Simulation summary

Compound; Space group; System; Method; Remark; Result; measured
Hf2ZrNbO8; Amm2; [001], [010] shear strain component = +3%; DFT (LDA); doubtful; electronic density of states near the Fermi level (within about 0.4 eV) 0.311 states/eV per atom; -
HfSSe; -; ultrathin sheet, uniaxially strained by +3.2% along a shortest lattice vector; HSE06@PBE; doubtful; EA 4.53 eV; -
Pt5NiGe2Si2; Cm; -1% biaxial strain in the (001) plane; DFT-PBEsol; doubtful: it includes the strain energy of another functional's geometry; E_strained − E_unstrained 6.195 meV per atom; -
Ba3Ti2SnO9; Cmmm; -; DFT-r2SCAN; -; "lattice parameter a 5.708 angstrom; b 17.12 angstrom; unit-cell edge length c 4.049 angstrom; ρ 6.465 g/cm3; mean NN distance 2.154 angstrom; minimum distance from Ba to its nearest neighbors 2.774 angstrom"; -
Cs4SnPI3; P-6m2; +0.5% uniaxial strain parallel to [0001]; SevenNet-l3i5+D3(BJ) (machine-learned potential); -; volume 54.3 Å³ per atom; -
CuZr; Pm-3m; -; DFT-PBE; -; formation energy per atom -0.12 eV atom⁻¹; -
Zr2CuSe4; Fd-3m; (110) plane strained biaxially by -0.5%; GFN1-xTB (tight binding); -; volume 23.2 Å³ per atom; -
ordered In0.5Al0.5P0.5As0.5; R3m; (0001) plane strained biaxially by -0.5%; AM05; -; electron effective mass 0.08 m_0; -
CoNi2Al3; P2_1/m; -; DFT-PBEsol; -; formation energy per atom -0.65 eV atom⁻¹; -
Sr2CaZr2O7; I4mm; on the lattice of Sr2CaTi2O7; DFT-r2SCAN; -; hole effective mass (harmonic mean over directions) 1.335 m_0; -
PbZrBr6; -; ultrathin sheet, in-plane strain: -3%, biaxial; DFT-PBEsol; -; EA 4.17 eV; -
CoNiGeSi; Pmn2_1; -; DFT (LDA); -; volume 12.0 Å³ per atom; -
Cd3HgTe4; P-43m; -; DFT (LDA); -; "G_VRH 15.10 GPa; Young's modulus (Voigt–Reuss–Hill average) 40.78 GPa; single-crystal elastic constant C11 57.62 GPa; single-crystal elastic constant C12 39.37 GPa; single-crystal elastic constant C44 21.16 GPa"; -
chalcopyrite ZnGeAs2; I-42d; -3% uniaxial strain parallel to [001]; CHGNet 0.3.0 (machine-learned potential); -; "E_strained − E_unstrained 0.900 meV per atom; longitudinal stress in uniaxial tension (+) or compression (−) -0.339 GPa"; -
ordered Ga0.5Al0.5N; P3m1; (11-20) plane strained biaxially by +1.5%; DFT-PBEsol; -; electron effective mass 0.22 m_0; -
Sc4Ga3N7; Cm; -; DFT-PBEsol; -; "ρ 5.481 g/cm3; mean NN distance 2.119 angstrom; lattice parameter a 9.758 angstrom; b 4.430 angstrom; unit-cell edge length c 6.895 angstrom; conventional unit cell angle β 98.06 degrees"; -
KMnO2; I-42d; -; PET-OMat-S (machine-learned potential); -; "G_VRH 20.83 GPa; Young's modulus (Voigt–Reuss–Hill average) 54.35 GPa; single-crystal elastic constant C11 120.0 GPa; single-crystal elastic constant C12 26.09 GPa; single-crystal elastic constant C13 28.23 GPa; single-crystal elastic constant C33 48.69 GPa"; -
ordered SrTi0.5Zr0.5Se3; P4/mmm; -; DFT-PBEsol; -; electronic density of states near the Fermi level (within about 0.2 eV) 0.264 states/eV per atom; -
Sn3HfO8; Cmmm; fixed Sn3GeO8 cell; DFT-HSE06; -; calculated band gap 3.98 eV; -
ordered Hf0.8Ti0.2Se2; -; ultrathin sheet; DFT-r2SCAN; -; ionization energy 5.81 eV; -
ordered Si0.5Ge0.375Sn0.125; Cm; +2.4% uniaxial strain parallel to [010]; GFN1-xTB (tight binding); -; volume 24.0 Å³ per atom; -
θ-Al2O3; -; -; DFT (LDA); -; "lattice parameter a 11.73 angstrom; b 2.903 angstrom; unit-cell edge length c 5.605 angstrom; ρ 3.658 g/cm3; mean NN distance 1.783 angstrom; conventional unit cell angle β 104.1 degrees"; a = 11.86, c = 5.63 Å (powder, X-ray diffraction, on the paper's own axes), density = 3.56 g/cm³ (θ, 293 K)
Ca2Mn3Ge2; Pmma; -; DFT-PBE; -; calculated E_g sampled on the k-grid (possibly larger than the full-zone gap, set to 0 when less than 0.1 eV) 0.00 eV; -
CsBiF4; R-3m; -; LAK; -; volume 19.9 Å³ per atom; -